ordered GaTe0.5Se0.5 (R3m, no. 160)
functional: PBEsol
computed band gap: 0.2 eV
experiment: GaTe0.5Se0.5 (alloy, monoclinic, C2/m): band gap = 1.8 eV (nanostructure, photoluminescence)